First-principles data

Bi1 Mg2 O6 Sc1 [R3] / PBEsol / C33 226.0 GPa / C44 83.21 GPa / Poisson's ratio νH in the Hill approximation 0.271 / aggregate compressional wave velocity VP 6.638 km s⁻¹ / S-wave velocity of the polycrystalline material 3.721 km s⁻¹ / Debye temperature derived from elastic moduli 545.7 K
Br6 Sb1 Tl3 [Fm-3m] / r2SCAN / E_form -0.88 eV per atom
Ba2Y2O5 [C2/m] / PBEsol / volume per atom 16.9 A^3/atom
Zr3GaC [Cmcm] / HSE06 (remark: doubtful: it includes the strain energy of another functional's geometry) / E_form -0.81 eV per atom
Pt1 Se2 Te2 V1 [Cm], ferromagnetic alignment / LDA / highest spin magnetic moment among all atomic sites 0.614 μ_B / N(E) within ~0.4 eV of EF 0.578 states/eV per atom / near-EF spin polarization 39.09 %
Ag5Al2 [C2/c] / r2SCAN / a 12.71 Å / b 4.973 Å / c-axis length 7.377 Å / ρ 8.480 g/cm3 / average nearest-neighbour interatomic distance 2.785 Å / angle β between the conventional lattice vectors a and c 94.31 degrees
Fe3Pt [P2/m] / WC / N(E) within ~0.2 eV of EF 0.794 states/eV per atom / average Fermi velocity 3.436 10⁵ m/s / near-EF spin polarization -43.37 % / highest spin magnetic moment among all atomic sites 2.721 μ_B [experiment: Fe3Pt (Pm-3m): ordered moment 2.7 μB (for Fe)]
NiNa2Mn2O6 [R3], on the lattice of NiAg2Mn2O6 / HSE06 / highest spin magnetic moment among all atomic sites 2.991 μ_B
Cu4 Hf1 Zn1 [F-43m] / r2SCAN / N(E) within ~0.2 eV of EF 0.170 states/eV per atom
BaLaNO [R3m] / HSE06 / a 3.790 Å / c-axis length 19.01 Å / ρ 6.452 g/cm3 / average nearest-neighbour interatomic distance 2.599 Å / shortest La nearest-neighbour distance 2.485 Å / largest La–ligand distance in the first coordination shell 2.704 Å
ordered TiS0.5Se1.5 [P21/m] / LDA (remark: doubtful: it includes the strain energy of another functional's geometry) / E_form -1.05 eV per atom
As2 P1 Ta2 [Cm] / PET-OMat-S (machine-learned potential) / E_form -0.41 eV per atom